Calculated properties

Task: estimate the SevenNet-0+D3(BJ) (machine-learned potential) result for the strontium calcium zirconium oxide SrCaZr2O6 (space group Imm2, no. 44).
Answer: atomic volume 13.7 Å^3/atom

Q: What does PBEsol give for Ti4Si3Ge (space group P2/m, no. 10) (uniaxial strain ε = +0.8% along [001])?
A: The atomic volume is 14.6 Å^3/atom.

Q: What does GFN1-xTB (tight binding) give for the zirconium titanium selenide ZrTi3Se8 (space group P-4m2, no. 115) (biaxial ε_∥ = +2%, (100) plane)?
A: The atomic volume is 23.7 Å^3/atom.

Task: estimate the PET-OMat-S (machine-learned potential) result for intermetallic TiCoCuAl (space group P4mm, no. 99).
Answer: atomic volume 13.1 Å^3/atom

Task: estimate the MS2 result for Ga2Al3N4As (space group Imm2, no. 44).
Answer: atomic volume 12.6 Å^3/atom

Q: What does PET-OMat-S (machine-learned potential) give for intermetallic Mo2Fe (space group Fmmm, no. 69) (uniaxial strain ε = +3% along [001])?
A: The atomic volume is 14.6 Å^3/atom.

Q: What does SevenNet-0 (machine-learned potential) give for the tin germanide SnGe7 (space group P3m1, no. 156)?
A: The atomic volume is 25.4 Å^3/atom.

Task: estimate the PBE result for the yttrium scandium nitride YScN2 (space group C2/m, no. 12).
Answer: atomic volume 13.2 Å^3/atom

Q: What does PET-OMAD-S (machine-learned potential) give for WSiAs (space group P4/nmm, no. 129)?
A: The atomic volume is 15.1 Å^3/atom.

Task: estimate the PBEsol result for β-NaFeO2-type magnesium silicon nitride (uniaxial strain ε = +3% along [100]).
Answer: atomic volume 10.8 Å^3/atom

Task: estimate the PBE result for orthorhombic zinc germanium nitride (biaxial ε_∥ = -2.4%, (010) plane).
Answer: atomic volume 11.4 Å^3/atom
Measurements on unstrained ZnGeN2 (Pna21) find a volume of 11.40 Å³/atom (diffraction).

Q: What does PET-OMat-S (machine-learned potential) give for the hafnium niobium oxide HfNbO4 (space group P-4m2, no. 115) (under 3 GPa pressure)?
A: The atomic volume is 10.9 Å^3/atom.

Q: What does PBEsol give for WMo2CrN4 (space group P3m1)?
A: The atomic volume is 9.4 Å^3/atom.

Task: estimate the SevenNet-0 (machine-learned potential) result for Ca2NBr (space group R-3m) (+2.25% biaxial strain in the (0001) plane).
Answer: atomic volume 21.5 Å^3/atom

Q: What does MACE-MPA-0+D3(BJ) (machine-learned potential) give for rock-salt barium selenide (space group Fm-3m, no. 225)?
A: The atomic volume is 35.9 Å^3/atom.
In experiments on it, the volume is 35.94 Å³/atom (diffraction).

Task: estimate the PET-OMAD-S (machine-learned potential) result for the strontium zinc sulfide Sr2ZnS3 (space group Pnma, no. 62) (biaxial ε_∥ = -2.4%, (001) plane).
Answer: atomic volume 22.1 Å^3/atom

Task: estimate the PBEsol result for intermetallic Co3PdFe2 (space group P3m1, no. 156).
Answer: atomic volume 11.6 Å^3/atom

Task: estimate the rigid-ion Morse (force field) result for the magnesium zinc oxide MgZnO2 (space group Cm, no. 8).
Answer: atomic volume 11.8 Å^3/atom

Q: What does CHGNet 0.3.0 (machine-learned potential) give for Be12Ta (space group I4/mmm) (+3% biaxial strain in the (100) plane)?
A: The atomic volume is 9.0 Å^3/atom.

Q: What does PBE give for MnFCl (space group F-43m, no. 216) (remark: not the ground state)?
A: The atomic volume is 16.5 Å^3/atom.

Task: estimate the r2SCAN result for intermetallic TiTa (space group Cmmm, no. 65) (biaxial ε_∥ = +0.5%, (010) plane).
Answer: atomic volume 17.6 Å^3/atom

Q: What does PBE+D3(BJ) give for CuInO2 (space group P4mm)?
A: The atomic volume is 12.1 Å^3/atom.
Measurements on CuInO2 (R-3m) find a volume of 13.60 Å³/atom (diffraction).

Q: What does PBEsol give for Pd2GeSi (space group Pmc2_1, no. 26)?
A: The atomic volume is 15.2 Å^3/atom.

Task: estimate the PET-MAD-S 1.6 (machine-learned potential) result for YAl2InN4 (space group I-4m2).
Answer: atomic volume 11.2 Å^3/atom

Task: estimate the PBEsol result for perovskite rubidium manganese fluoride (space group Pm-3m, no. 221).
Answer: atomic volume 14.9 Å^3/atom

Task: estimate the MACE-MPA-0 (machine-learned potential) result for In3GaSe4 (space group Cmmm) (+3% uniaxial strain along [001]).
Answer: atomic volume 25.6 Å^3/atom

Task: estimate the PET-OMat-S (machine-learned potential) result for the tantalum vanadium oxide TaVO5 (space group Pmn2_1, no. 31) (biaxial ε_∥ = -1.5%, (100) plane).
Answer: atomic volume 13.1 Å^3/atom
Experiment gives unstrained TaVO5 (Pnma) a volume of 16.19 Å³/atom (diffraction).

Q: What does PET-MAD-S 1.6 (machine-learned potential) give for Y3Si2F (space group P-4m2, no. 115)?
A: The atomic volume is 23.6 Å^3/atom.

Q: What does r2SCAN give for cesium tin(IV) iodide double perovskite?
A: The atomic volume is 46.1 Å^3/atom.
Experiment gives it a volume of 43.67 Å³/atom (293 K, diffraction).

Task: estimate the r2SCAN result for SnGe2SiO8 (space group Pmm2, no. 25).
Answer: atomic volume 9.7 Å^3/atom

Task: estimate the CHGNet 0.3.0 (machine-learned potential) result for MgZn2O3 (space group P3m1) (-1% biaxial strain in the (0001) plane).
Answer: atomic volume 12.2 Å^3/atom

Task: estimate the PET-OMAD-S (machine-learned potential) result for Ge3Sn (space group P-4m2, no. 115).
Answer: atomic volume 25.6 Å^3/atom